Cs2AgYCl6 (cesium silver yttrium chloride) (Fm-3m) (+3% uniaxial strain parallel to [001]) was studied in HSE06@PBE, where its computed E_gap equals 5.29 eV.
Cd2Hg5Se7 (cadmium mercury selenide) (R3m) was studied in DFT (r2SCAN), where its computed E_gap equals 0.00 eV.
Within revPBE, Hf2ZrTiN4 (hafnium zirconium titanium nitride) (P2/m) ((100)-plane biaxial strain: +2%) is found to have a computed E_gap of 0.00 eV.
Within PBEsol+D3, alpha-Si3N4 is found to have a computed E_gap of 4.48 eV. Experiment gives it an optical gap of 5.6 eV (powder, diffuse reflectance edge).
Within PBE0@PBE, GeSiO4 (P6_3) (under an applied pressure of 3 GPa) is found to have a computed E_gap of 7.01 eV.
intermetallic MgAg2Au (Fm-3m) was studied in r2SCAN+rVV10, where its computed E_gap equals 0.00 eV.
A free-standing 2D crystal of BiSbSe3 (under an in-plane biaxial strain of +4%) was studied in DFT (r2SCAN), where its computed E_gap equals 0.56 eV.
Within WC, LiTiO2 (lithium titanium oxide) (R-3m) (constrained to the LiAlO2 lattice) is found to have a computed E_gap of 0.00 eV.
Within HSE06+D3(BJ)-ATM, In5AlN6 (indium aluminum nitride) (P3m1) is found to have a computed E_gap of 1.04 eV.
Within HSE06@PBE, Ga2SeS (P21/m) is found to have a computed E_gap of 1.64 eV.
HfTiSi4 (hafnium titanium silicide) (F222) was studied in WC, where its computed E_gap equals 0.00 eV.
intermetallic HfVMn (Imma) (+1% uniaxial strain parallel to [001]) was studied in LAK, where its computed E_gap equals 0.00 eV.
intermetallic MoRu2Ir2Al4 (P3m1) was studied in DFT-LDA, where its computed E_gap equals 0.00 eV.
SnSSe (R3m) (-1.6% uniaxial strain parallel to [1-100]) was studied in PBE0@PBE, where its computed E_gap equals 1.68 eV. Experimentally, SnSSe (alloy, P-3m1) has a band gap of 1.59 eV (nanostructure, diffuse reflectance).
A free-standing 2D crystal of TiSnS4 (titanium tin sulfide) (under an in-plane biaxial strain of +2%) was studied in hybrid DFT (HSE06), where its computed E_gap equals 0.92 eV.
HfZrO4 (P21/m) (+2% biaxial strain in the (001) plane) was studied in DFT (PBEsol), where its computed E_gap equals 4.18 eV.